Calculated properties

Within r2SCAN+SOC, Mg2Pd3Sb in P-3m1, #164 (biaxial ε_∥ = -1.2%, (0001) plane) is found to have a volume of 16 Å³ per atom.
Within SCAN+rVV10, BaRh2Si in R-3m, #166 is found to have a volume of 21 Å³ per atom.
Within LDA, Sc2SeS in R3m, #160 is found to have a volume of 18 Å³ per atom.
MgHg3Se2Te2 in Cmm2 was studied in PET-OMat-S (machine-learned potential), where its volume equals 33 Å³ per atom.
Within PET-OMat-S (machine-learned potential), KNa3Cu2As2 in Pm, #6 is found to have a volume of 23 Å³ per atom.
Within GGA-PBEsol, IrRu3 in P63/mmc is found to have a volume of 13 Å³ per atom.
MgCd4Se5 in I-4, #82 was studied in r²SCAN, where its volume equals 28 Å³ per atom.
Li2InGaSe2Te2 in C2, #5 was studied in r2SCAN+rVV10, where its volume equals 28 Å³ per atom.
HfZr3Pd2 in P4mm, #99 (under 8 GPa) was studied in WC, where its volume equals 18 Å³ per atom.
Ge2ZrTiO8 in Cmm2, #35 was studied in PET-OMAD-S (machine-learned potential), where its volume equals 10 Å³ per atom.
GaSiSb in P-3m1, #164 was studied in MS1, where its volume equals 26 Å³ per atom.
Sc2YAl2N5 in R3m, #160 was studied in HSE, where its volume equals 11 Å³ per atom.
Within LDA, Y2AuZnSi2 in P-6m2, #187 is found to have a volume of 19 Å³ per atom.
Within r2SCAN+rVV10, Zn6SeSTe4 in I222, #23 (biaxial ε_∥ = -2.4%, (010) plane) is found to have a volume of 23 Å³ per atom.
Within OFR2, CaMgZnAl in F-43m (at 1.5 GPa) is found to have a volume of 20 Å³ per atom.
Within GGA-PBEsol, Ba3Lu4O9 in R3, #146 (+1.5% axial strain in the [1-100] direction) is found to have a volume of 16 Å³ per atom. In the lab, unstrained Ba3Lu4O9 (R3) shows a volume of 16.24 Å³/atom (diffraction).